Computed values

HgSe (space group P3221) was studied in SevenNet-l3i5 (machine-learned potential) (remark: without LO-TO splitting), where its maximum zone-center phonon frequency (no LO-TO splitting) equals 216 cm-1. Measurements on HgSe (F-43m) find a highest zone-centre phonon of 133 cm⁻¹ (90 K, Raman scattering).

ReFePt (space group P3m1) was studied in HSE06 (remark: not the ground state), where its net magnetization equals 1.08 Bohr magnetons per atom.

VP (space group P-6m2) was studied in PBEsol, where its DOS within ~0.2 eV of E_F equals 0.309 states/eV per atom, its mean magnitude of the group velocity on the Fermi surface equals 2.918 10⁵ m/s, its direction-averaged ω_p equals 2.432 eV, its in-plane Drude plasma frequency equals 1.929 eV, its intraband plasma frequency ω_p (E ∥ c) equals 3.210 eV and its ρ × λ (directional average) equals 28.76 10⁻¹⁶ Ω m².

wurtzite CdSe (P = 6 GPa) was studied in r2SCAN, where its lattice parameter a equals 4.205 Å, its c lattice constant equals 6.883 Å, its mass per unit volume equals 6.030 g/cc, its nearest-neighbor distance averaged over all atoms equals 2.577 Å, its minimum first-shell coordination distance d_min of Cd equals 2.577 Å and its largest Cd–ligand distance in the first coordination shell equals 2.579 Å. In the lab, CdSe (P63mc) at ambient pressure shows a density of 5.74 g/cm³ (300 K). In the lab, CdSe (hexagonal, P63mc) at ambient pressure shows a = 4.309, c = 7.034 Å.

Within PBEsol+SOC, NbVW2 (space group Fm-3m) is found to have a DOS within ~0.2 eV of E_F of 0.736 states/eV per atom.

Within PBEsol, Ga4As2PSb (space group I-4) is found to have a hole effective mass (harmonic mean over directions) of 0.080 mₑ, a shear modulus (VRH average) of 41.47 GPa, an aggregate Young's modulus Y (VRH) of 103.2 GPa, a maximum phonon frequency at Γ (simulation cell) of 334.1 cm-1, a mixing energy relative to Ga4P3Sb and Ga4As3Sb in the I-42m structure of 4.355 meV/atom and an isotropic Poisson ratio (VRH) of 0.244.

Within SevenNet-0 (machine-learned potential), InBiO2 (space group P63/mmc) is found to have a frequency of the lowest Γ-point optical mode (negative values denote imaginary frequencies) of 22.04 cm-1.

Within HSE06, La2NiIr (space group Cm) is found to have a volume of 28.0 Å³ per atom.

Within AFQMC, H2BiSbS4 (space group Cm) is found to have a cohesive energy of 2.994 eV atom⁻¹.

Rb2RuClBr5 (space group I4mm) (at the lattice parameters of Cs2RuClBr5) was studied in HSE06 (remark: doubtful), where its computed bandgap equals 1.62 eV.

HgMgSe2 (space group Pmc21) was studied in LDA, where its frequency of the lowest Γ-point optical mode (negative values denote imaginary frequencies) equals 20.17 cm-1.

Within vdW-DF-C09, Mg4La (space group I4/m) is found to have a volume of 25.7 Å³ per atom.

Be2ZnCdSe4 (space group Pm) was studied in PET-OMat-S (machine-learned potential), where its K_0 equals 58 GPa.

Within HSE06, TaNbV4 (space group F-43m) is found to have a frequency of the lowest Γ-point optical mode (negative values denote imaginary frequencies) of 135.9 cm-1.

CaGa2O4 (space group P21/m) (at the lattice parameters of CaAl2O4) was studied in r2SCAN, where its ε_s equals 10.2. In the lab, unstrained CaGa2O4 (phase not stated) shows a static permittivity of 10.6 (ceramic, at microwave frequency, sintered at 1275 C).

Within HSE06, Li3NbV2Co3Al3 (space group Imm2) is found to have a computed bandgap of 0.91 eV.

Within SevenNet-0 (machine-learned potential), BaRh3Ge2 (space group P6/mmm) is found to have a K_0 of 124 GPa.

Within r2SCAN, AgAlTe2 (space group Pmn21) is found to have a volume of 31.1 Å³ per atom. Experimentally, AgAlTe2 (I-42d) has a volume of 29.31 Å³/atom (diffraction).

Within LDA, CuSn2 (space group Pnnm) (remark: doubtful: it includes the strain energy of another functional's geometry) is found to have a heat of formation of 0.04 eV atom⁻¹.

Within PBEsol, InGa3Sb3As (space group Pmm2) (remark: without LO-TO splitting) is found to have a maximum zone-center phonon frequency (no LO-TO splitting) of 235 cm-1.

Within HSE06, FeB-type TiB is found to have a volume of 10.4 Å³ per atom. When it is measured, the volume is 10.67 Å³/atom (diffraction).

V3InO6 (space group R3) was studied in PBEsol, where its heat of formation equals -2.07 eV atom⁻¹.

Zr5Co (space group P4/mmm) (shear strain of +3% between the [100] and [001] directions) was studied in PET-OMat-S (machine-learned potential) (remark: without LO-TO splitting), where its maximum zone-center phonon frequency (no LO-TO splitting) equals 189 cm-1.

Sn2GeSi9 (space group P3m1) (+1.2% [0001] uniaxial strain) was studied in LAK, where its DOS within ~0.4 eV of E_F equals 0.089 states/eV per atom, its E_strain equals 1.889 meV/atom and its uniaxial tensile stress (negative in compression) equals 2.184 GPa.